DFT results

Compound; Symmetry; System; Theory; Remark; Highest Γ-point phonon frequency [cm^-1]; observed
orthorhombic Sc₄Mo₂AsTe; No. 65; -; HSE06; without LO-TO splitting; 267; -
orthorhombic scandium nickel germanide (Sc₂Ni₂Ge); No. 71; (010) biaxial strain, ε = +3%; HSE03; without LO-TO splitting; 270; -
CaIrO3-type magnesium metagermanate; -; +2% biaxial (010) strain at constant perpendicular cell length; r²SCAN; without LO-TO splitting; 710; unstrained MgGeO3 (R-3): highest zone-centre phonon = 722 cm⁻¹ (powder, Raman and infrared spectroscopy)
cubic NbCo₄Al intermetallic; No. 216; +0.75% [001] uniaxial strain; HSE06; without LO-TO splitting; 397; -
YInO3; Pnma; -1.5% biaxial strain in the (001) plane; HSE06; without LO-TO splitting; 654; unstrained YInO3 (P63cm): highest zone-centre phonon = 611 cm⁻¹ (powder, 295 K, Raman)
rhombohedral calcium rhodium arsenide (Ca₂Rh₃As); No. 166; (0001) biaxial strain, ε = +1%; PET-OMAD-S (machine-learned potential); without LO-TO splitting; 271; -
1T-palladium diselenide; -; under +0.75% shear between [0001] and [1-100]; PBEsol; without LO-TO splitting; 226; unstrained PdSe2 (orthorhombic puckered pentagonal layered, Pbca): highest zone-centre phonon = 271.5 cm⁻¹ (300 K, Raman)
CaPb2TeO6; C2/m; -; PBEsol; without LO-TO splitting; 704; -
tetragonal TaAgPtZn intermetallic; No. 119; in the unit cell of TaRhPtZn; PET-OMat-S (machine-learned potential); without LO-TO splitting; 206; -
rhombohedral Al₇P₃As₃Sb; No. 160; -; PBEsol; without LO-TO splitting; 453; -
monoclinic Ga₂BAlN₃As; No. 6; -; SevenNet-l3i5 (machine-learned potential); without LO-TO splitting; 823; -
tetragonal Ti₂SiC; No. 123; -0.5% [100] uniaxial strain; HSE06; without LO-TO splitting; 563; -
In3GaSbAs3; Amm2; +2.4% biaxial strain in the (100) plane; PBEsol; without LO-TO splitting; 214; -
tetragonal silver mercury scandium selenide (AgHg₂ScSe₄); No. 121; -; r²SCAN; without LO-TO splitting; 265; -
CdSnTeO6; P312; -; r²SCAN; without LO-TO splitting; 684; -
tetragonal zirconium gold germanide (ZrAuGe₂); No. 129; -; r²SCAN; without LO-TO splitting; 212; -